According to PBEsol, TaNbTe8 (space group P422) has a G$_{VRH}$ of 23.11 GPa, a Hill Young's modulus E$_{H}$ of 57.88 GPa, a C$_{11}$ of 83.07 GPa, a C$_{12}$ of 19.06 GPa, a C$_{13}$ of 11.98 GPa and a C$_{33}$ of 98.40 GPa.
According to vdW-DF, ferroelectric LN (space group R3c) has a G$_{VRH}$ of 48.38 GPa, a Hill Young's modulus E$_{H}$ of 124.9 GPa, a C$_{11}$ of 180.4 GPa, a C$_{12}$ of 57.08 GPa, a C$_{13}$ of 55.56 GPa and a C$_{33}$ of 200.7 GPa. When it is measured, the shear modulus is 68 GPa, the Young's modulus is 170 GPa, the C11 is 202 GPa (single crystal, 298 K), the C12 is 55 GPa (single crystal, 298 K), the C13 is 75 GPa (single crystal) and the C33 is 245 GPa (single crystal).
At the PET-OMAD-S (machine-learned potential) level, SiZrCN (space group P4/mmm) shows a G$_{VRH}$ of 138.0 GPa, a Hill Young's modulus E$_{H}$ of 333.7 GPa, a C$_{11}$ of 566.4 GPa, a C$_{12}$ of 68.02 GPa, a C$_{13}$ of 65.13 GPa and a C$_{33}$ of 281.7 GPa.
According to r2SCAN, InGaAs2 (space group P3m1) has a G$_{VRH}$ of 34.89 GPa, a Hill Young's modulus E$_{H}$ of 88.28 GPa, a C$_{11}$ of 111.1 GPa, a C$_{12}$ of 41.44 GPa, a C$_{13}$ of 30.17 GPa and a C$_{33}$ of 139.2 GPa.
According to PET-OMat-S (machine-learned potential), ScTiAl2O6 (space group P-3m1) has a G$_{VRH}$ of 100.2 GPa, a Hill Young's modulus E$_{H}$ of 256.7 GPa, a C$_{11}$ of 318.3 GPa, a C$_{12}$ of 145.4 GPa, a C$_{13}$ of 131.8 GPa and a C$_{33}$ of 302.0 GPa.
At the MACE-MPA-0 (machine-learned potential) level, TaNb$_{3}$N$_{4}$ (space group C2) shows a G$_{VRH}$ of 156.1 GPa and a Hill Young's modulus E$_{H}$ of 408.0 GPa.
According to MACE-MPA-0 (machine-learned potential), Li6CuCl8 (space group Fm-3m) has a G$_{VRH}$ of 11.00 GPa, a Hill Young's modulus E$_{H}$ of 29.59 GPa, a C$_{11}$ of 37.95 GPa, a C$_{12}$ of 28.70 GPa and a C$_{44}$ of 19.39 GPa.
According to PET-MAD-S 1.6+D3(BJ) (machine-learned potential), ZrSiO$_{4}$ (zirconium orthosilicate) (space group F-43m) has a G$_{VRH}$ of 17.71 GPa, a Hill Young's modulus E$_{H}$ of 50.33 GPa, a C$_{11}$ of 121.8 GPa, a C$_{12}$ of 98.80 GPa and a C$_{44}$ of 23.66 GPa. Experiment gives ZrSiO4 (I41/amd) a shear modulus of 109.3 GPa (single crystal, 295 K, Voigt-Reuss-Hill average of measured adiabatic elastic constants). Experiment gives ZrSiO4 (zircon, I41/amd) a Young's modulus of 207 GPa (ceramic, sintered, 5-15% porosity).